Calculations on a Se atom occupying a Br lattice site in a sheet of ScBr3 (4.17% Se-doped) with DFT-PBEsol yield an electron affinity of 6.16 eV.
With DFT-PBEsol, we obtain for the (1 0 1) face of Sn2Co (I4/mcm) (4.1 Å slab) a specific surface energy of 0.99 J/m2.
With PET-OMat-S (machine-learned potential), we obtain for GaFe3 (I4/mmm) a mean atomic volume of 11.9 Å³/atom. When GaFe3 (Pm-3m) is measured, the volume is 12.67 Å³/atom (diffraction).
Calculations on AlPrGe (I41md) with DFT-PBEsol yield a spin polarization near the Fermi level of 87.16 % and a largest on-site spin moment of 2.084 μ_B. In experiments on it, the ordered moment is 2.29 μB (for Pr, at 1.6 K, by neutron diffraction, on a powder).
With r2SCAN+SOC, we obtain for Ag7Pd3 (P-1) a near-Fermi-level density of states (DOS, window half-width ≈ 0.4 eV) of 0.278 states/eV per atom.
Calculations on a neutral C interstitial in Au8CuSn2 (Immm) (33-atom cell, from the pure elements) with DFT-PBEsol yield an E_f of 3.57 eV.
With DFT (LDA), we obtain for the (1 0 0) face of IrAsTe (Pmn21) (17.7 Å slab) a WF of 5.12 eV.
With PET-MAD-S 1.6 (machine-learned potential), we obtain for SrLiSb (P4/nmm) a mean atomic volume of 27.7 Å³/atom. As measured, SrLiSb (Pnma) has a volume of 27.29 Å³/atom (diffraction).
Calculations on a Ge atom occupying a Si lattice site in RuV5Si2 (P-4m2) (1/8 substitution) with DFT-PBEsol yield an energy of substitution of 0.61 eV.
With DFT (LDA), we obtain for the (1 1 0) face of GaNi2Sc3 (P4/mmm) (6.7 Å slab) a near-Fermi-level density of states (DOS, window half-width ≈ 0.2 eV) of 0.728 states/eV per atom.
With DFT (r2SCAN), we obtain for Mo3HfSe2Te6 (P3m1) a near-Fermi-level density of states (DOS, window half-width ≈ 0.4 eV) of 0.215 states/eV per atom.
Calculations on monoclinic GaTe with r2SCAN+D3(BJ) yield an a of 17.74 Å, a b of 4.086 Å and a cell parameter along the c axis of 10.60 Å. In the lab, GaTe (C2/m) shows a = 17.404, b = 4.077, c = 10.456 Å (on the paper's own axes).